As measured, CdI2 (CdI2 type, P-3m1) has a shear modulus of 8.51 GPa (298 K, Hill average from single-crystal constants, Brillouin scattering). Within SevenNet-0+D3(BJ) (machine-learned potential), cadmium diiodide [R-3m] is found to have a modulus of rigidity (Hill average) of 7.27 GPa, an E_Hill of 19.24 GPa, an elastic tensor component C11 of 37.27 GPa, an elastic tensor component C12 of 16.67 GPa, an elastic tensor component C13 of 9.59 GPa and an elastic tensor component C33 of 23.33 GPa.
Experiment gives ZrSiO4 (phase not stated) a Young's modulus of 195 GPa (298 K). Experiment gives ZrSiO4 (zircon, I41/amd) a shear modulus of 98.5 GPa (293 K, resonant ultrasound spectroscopy). Within MACE-MPA-0 (machine-learned potential), zirconium(IV) silicate [I-4m2] is found to have a modulus of rigidity (Hill average) of 64.57 GPa, an E_Hill of 173.5 GPa, an elastic tensor component C11 of 254.3 GPa, an elastic tensor component C12 of 122.5 GPa, an elastic tensor component C13 of 153.2 GPa and an elastic tensor component C33 of 315.4 GPa.
Within PET-OMat-S (machine-learned potential), Ti3Si3N8 [R3] is found to have a modulus of rigidity (Hill average) of 55.89 GPa, an E_Hill of 153.1 GPa, an elastic tensor component C11 of 271.5 GPa, an elastic tensor component C12 of 133.8 GPa, an elastic tensor component C13 of 165.7 GPa and an elastic tensor component C33 of 301.9 GPa.
Within MACE-MPA-0 (machine-learned potential), Ni2InAl3 [Fmm2] is found to have a modulus of rigidity (Hill average) of 46.65 GPa and an E_Hill of 120.5 GPa.
Within PET-OMat-S (machine-learned potential), Ge8Si7C [Cm] is found to have a modulus of rigidity (Hill average) of 52.29 GPa, an E_Hill of 128.0 GPa, an isotropic Poisson ratio (VRH) of 0.224, a Vickers hardness (empirical model) of 7.896 GPa, a longitudinal wave velocity of the polycrystalline aggregate of 6.044 km/s and a polycrystalline transverse sound velocity of 3.606 km/s.
Within PET-OMAD-S (machine-learned potential), TaSiC2 [P3m1] (P3m1 chemical order, 38% hetero-pairs) is found to have a modulus of rigidity (Hill average) of 87.68 GPa, an E_Hill of 229.9 GPa, an elastic tensor component C11 of 357.5 GPa, an elastic tensor component C12 of 106.2 GPa, an elastic tensor component C13 of 134.1 GPa and an elastic tensor component C33 of 366.0 GPa.
MgCo2O3 [P3m1] was studied in PET-OMat-S (machine-learned potential), where its modulus of rigidity (Hill average) equals 39.71 GPa, its E_Hill equals 107.3 GPa, its elastic tensor component C11 equals 193.1 GPa, its elastic tensor component C12 equals 93.67 GPa, its elastic tensor component C13 equals 76.27 GPa and its elastic tensor component C33 equals 205.6 GPa.
Cs4BiNbCl12 [R-3m] was studied in PET-OMat-S (machine-learned potential), where its modulus of rigidity (Hill average) equals 2.62 GPa, its E_Hill equals 6.61 GPa, its elastic tensor component C11 equals 10.28 GPa, its elastic tensor component C12 equals 3.69 GPa, its elastic tensor component C13 equals 1.88 GPa and its elastic tensor component C33 equals 7.26 GPa.
Within CHGNet 0.3.0 (machine-learned potential), GaAlSb2 [P-4m2] is found to have a modulus of rigidity (Hill average) of 5.64 GPa, an E_Hill of 16.20 GPa, an elastic tensor component C11 of 50.43 GPa, an elastic tensor component C12 of 38.67 GPa, an elastic tensor component C13 of 39.82 GPa and an elastic tensor component C33 of 45.34 GPa.
MgZrInC [P-6m2] was studied in SevenNet-l3i5 (machine-learned potential), where its modulus of rigidity (Hill average) equals 27.79 GPa, its E_Hill equals 72.45 GPa, its elastic tensor component C11 equals 138.9 GPa, its elastic tensor component C12 equals 46.81 GPa, its elastic tensor component C13 equals 28.66 GPa and its elastic tensor component C33 equals 87.26 GPa.
Experimentally, InP (F-43m) has a shear modulus of 34 GPa and a Young's modulus of 89 GPa. Within CHGNet 0.3.0 (machine-learned potential), WZ indium monophosphide is found to have a modulus of rigidity (Hill average) of 11.35 GPa, an E_Hill of 31.11 GPa, an elastic tensor component C11 of 54.08 GPa, an elastic tensor component C12 of 36.14 GPa, an elastic tensor component C13 of 30.55 GPa and an elastic tensor component C33 of 56.67 GPa.
Within MACE-MPA-0 (machine-learned potential), CsCl-type HfCo (remark: not the ground state) is found to have a modulus of rigidity (Hill average) of 54.06 GPa, an E_Hill of 144.3 GPa, an elastic tensor component C11 of 214.9 GPa, an elastic tensor component C12 of 110.5 GPa, an elastic tensor component C44 of 55.32 GPa and an isotropic Poisson ratio (VRH) of 0.335.
As measured, CdO (Fm-3m) has a Debye temperature of 255 K (NaCl type, 298 K, diffraction, X-ray Debye-Waller factors). Within WC, cadmium monoxide [Fm-3m] is found to have a modulus of rigidity (Hill average) of 51.44 GPa, an E_Hill of 137.6 GPa, an isotropic Poisson ratio (VRH) of 0.338, a longitudinal wave velocity of the polycrystalline aggregate of 5.069 km/s, a polycrystalline transverse sound velocity of 2.507 km/s and a Debye characteristic temperature from elastic data of 356.1 K.
Within PET-OMat-S (machine-learned potential), Pb4BeS4Se [Cm] is found to have a modulus of rigidity (Hill average) of 13.91 GPa, an E_Hill of 35.20 GPa, an isotropic Poisson ratio (VRH) of 0.265, a longitudinal wave velocity of the polycrystalline aggregate of 2.605 km/s, a polycrystalline transverse sound velocity of 1.473 km/s and a Debye characteristic temperature from elastic data of 162.5 K.
Within PET-OMat-S (machine-learned potential), HgCdSSe [Pmm2] is found to have a modulus of rigidity (Hill average) of 15.51 GPa, an E_Hill of 41.87 GPa, an isotropic Poisson ratio (VRH) of 0.350, a longitudinal wave velocity of the polycrystalline aggregate of 3.294 km/s, a polycrystalline transverse sound velocity of 1.582 km/s and a Debye characteristic temperature from elastic data of 173.6 K.
Within PET-OMat-S (machine-learned potential), Ta3Nb2Ru5 [P2/m] is found to have a modulus of rigidity (Hill average) of 86.64 GPa, an E_Hill of 231.6 GPa, an isotropic Poisson ratio (VRH) of 0.336, a longitudinal wave velocity of the polycrystalline aggregate of 5.246 km/s, a polycrystalline transverse sound velocity of 2.606 km/s and a Debye characteristic temperature from elastic data of 345.1 K.
When CdSe (F-43m) is measured, the Young's modulus is 53 GPa (film, on GaSb (211)B substrate, nanoindentation). When unstrained CdSe (P63mc) is measured, the shear modulus is 15.3 GPa. cadmium(II) selenide [F-43m] (fixed CdS cell) was studied in DFT-LDA, where its modulus of rigidity (Hill average) equals 8.34 GPa, its E_Hill equals 24.36 GPa, its elastic tensor component C11 equals 107.9 GPa, its elastic tensor component C12 equals 100.7 GPa and its elastic tensor component C44 equals 14.50 GPa.
Within PET-MAD-S 1.6+D3(BJ) (machine-learned potential), HfSnTe2Se2 [C2] is found to have a modulus of rigidity (Hill average) of 8.76 GPa, an E_Hill of 22.04 GPa, an isotropic Poisson ratio (VRH) of 0.258, a longitudinal wave velocity of the polycrystalline aggregate of 2.173 km/s, a polycrystalline transverse sound velocity of 1.242 km/s and a Debye characteristic temperature from elastic data of 126.1 K.
InAlPSb [Pmm2] (fixed InGaPSb cell) was studied in DFT (PBEsol), where its modulus of rigidity (Hill average) equals 29.34 GPa, its E_Hill equals 75.85 GPa, its isotropic Poisson ratio (VRH) equals 0.293, its longitudinal wave velocity of the polycrystalline aggregate equals 4.688 km/s and its polycrystalline transverse sound velocity equals 2.538 km/s.
silver fluosilicate [Fm-3m] was studied in PBEsol+D3, where its modulus of rigidity (Hill average) equals 18.04 GPa, its E_Hill equals 48.98 GPa, its elastic tensor component C11 equals 74.45 GPa, its elastic tensor component C12 equals 48.90 GPa and its elastic tensor component C44 equals 22.72 GPa.
Nb2TiVO8 [Pmmm] was studied in PET-OMat-S (machine-learned potential), where its modulus of rigidity (Hill average) equals 82.52 GPa, its E_Hill equals 217.6 GPa, its isotropic Poisson ratio (VRH) equals 0.319, its longitudinal wave velocity of the polycrystalline aggregate equals 7.924 km/s, its polycrystalline transverse sound velocity equals 4.088 km/s and its Debye characteristic temperature from elastic data equals 602.6 K.
Within PET-OMat-S (machine-learned potential), theta-Ga2Cu [P4/mmm] is found to have a modulus of rigidity (Hill average) of 18.38 GPa, an E_Hill of 50.83 GPa, an elastic tensor component C11 of 107.5 GPa, an elastic tensor component C12 of 35.20 GPa, an elastic tensor component C13 of 68.65 GPa and an elastic tensor component C33 of 98.93 GPa.
H4PF [P63mc] was studied in DFT (PBEsol), where its modulus of rigidity (Hill average) equals 0.65 GPa, its E_Hill equals 1.81 GPa, its elastic tensor component C11 equals 2.70 GPa, its elastic tensor component C12 equals 2.04 GPa and its elastic tensor component C13 equals 2.33 GPa.
Within MACE-MPA-0 (machine-learned potential), HfMoB4 [Pmmm] is found to have a modulus of rigidity (Hill average) of 186.7 GPa and an E_Hill of 450.6 GPa.